MnCoPtNi (Pmmm) was studied in WC, where its density of states within about 0.2 eV of the Fermi level equals 1.280 states/eV per atom, its mean Fermi velocity equals 2.591 10⁵ m/s, its spin polarisation near the Fermi level equals -10.11 % and its largest spin moment on one atom equals 3.237 μB.
As measured, LiNbO3 (trigonal 3m, R3c) has a density of 4.64 g/cm³ (single crystal). Within DFT (r2SCAN), LiNbO3 (lithium niobate) (P4mm) is found to have a density of 3.910 g/cm³, a mean distance to the nearest neighbour of 1.922 Å, a lattice constant a of 3.896 Å, a lattice constant c of 4.136 Å and a mean distance from the Li site to its 12 nearest neighbours of 2.693 Å.
ordered LiBaP0.5As0.5 (P-6m2) was studied in DFT-PBEsol, where its energy of formation equals -0.97 eV/atom.
Within DFT (r2SCAN), CaTlO6I (P312) is found to have an energy of formation of -1.20 eV/atom.
ordered CdSnS0.5Se1.5 (Pmm2) was studied in DFT-PBEsol (remark: without LO-TO splitting), where its top optical phonon equals 183 cm-1.
Within RPA@r2SCAN, B11 TiAu (P4/nmm) is found to have an energy of formation of -0.44 eV/atom.
RbGaAsH (P3m1) was studied in DFT (r2SCAN) (remark: doubtful), where its hole mass (harmonic mean over directions) equals 0.177 m_e.
Pb3ZnS3Se (P3m1) was studied in DFT (LDA), where its hole mass (harmonic mean over directions) equals 0.546 m_e.
Within rMS-RPBEl, GeSi5C5Sn (P3m1) (P = 10 GPa) is found to have a volume of 12.0 Å³/atom.
Within PET-OMAD-S (machine-learned potential), La2SbSe (R-3m) is found to have an energy of formation of -1.53 eV/atom.
Measurements on unstrained AgZnPO4 (P21/c) find a volume of 14.08 Å³/atom (296 K, diffraction). Within MS0, AgZnPO4 (silver zinc phosphate) (I-4) ((001) plane strained biaxially by -0.8%) is found to have a volume of 14.3 Å³/atom.
Zr2As2S (I4/mmm) was studied in DFT (r2SCAN), where its density equals 3.714 g/cm³, its mean distance to the nearest neighbour equals 2.493 Å, its lattice constant a equals 5.138 Å, its lattice constant c equals 12.34 Å and its mean distance from the As site to its 4 nearest neighbours equals 2.664 Å.
Within HSEsol, K2TlPO4 (I-42m) is found to have a mean electron mass of 0.97 m_e.
NbRuPdCu (Pmmm) was studied in DFT (r2SCAN), where its phonon-limited resistivity at 300 K equals 16.2 μΩ cm.
Within SevenNet-0 (machine-learned potential), HfSiC2 (Pmc21) is found to have an energy of formation of -0.26 eV/atom.
AgAlSiS4 (I-4) was studied in SCAN, where its mean electron mass equals 0.37 m_e.
Ta2ZrN3 (P-62c) was studied in WC (remark: doubtful: it includes the strain energy of another functional's geometry), where its energy of formation equals -1.69 eV/atom.
Experimentally, Cu2ZnGeTe4 (I-42m) has a = 5.954 Å (reported as stannite, Cu/Zn disorder likely, X-ray diffraction) and a density of 6.067 g/cm³ (stannite, 300 K, X-ray). stannite-type Cu2ZnGeTe4 was studied in DFT (r2SCAN), where its lattice constant a equals 6.027 Å, its lattice constant c equals 11.98 Å, its density equals 5.918 g/cm³ and its mean distance to the nearest neighbour equals 2.580 Å.
BaAlGaB2O7 (R3) was studied in DFT-PBEsol, where its highest zone-centre vibration of the computed cell equals 1280 cm⁻¹.
In2Al3N3P2 (R3m) was studied in DFT (r2SCAN), where its density of states within about 0.2 eV of the Fermi level equals 0.063 states/eV per atom.
TiMoS2Te2 (P3m1) (strained +4.5% in shear between [11-20] and [0001]) was studied in HSE06+D3(BJ), where its energy relative to the unstrained cell equals 2.337 meV/atom and its shear stress equals 0.715 GPa.
Within GFN1-xTB (tight binding), wurtzite gallium nitride (P63mc) (strained +2.25% in shear between [1-100] and [11-20]) is found to have a lowest optical phonon at the zone centre (negative if imaginary) of 96.91 cm⁻¹.
Within DFT (r2SCAN), ordered InTa0.5Nb0.5O4 (P2) ((010) plane strained biaxially by +1.5%) is found to have a lattice constant a of 4.923 Å, a lattice constant b of 5.710 Å, a lattice constant c of 5.240 Å, a density of 7.121 g/cm³, a mean distance to the nearest neighbour of 1.967 Å and a shortest distance from Ta to its first shell of neighbours of 1.901 Å.
ordered In0.25Ga0.75P0.5As0.5 (P3m1) (P = 1 GPa) was studied in PET-OMAD-S (machine-learned potential), where its lowest optical phonon at the zone centre (negative if imaginary) equals 42.37 cm⁻¹.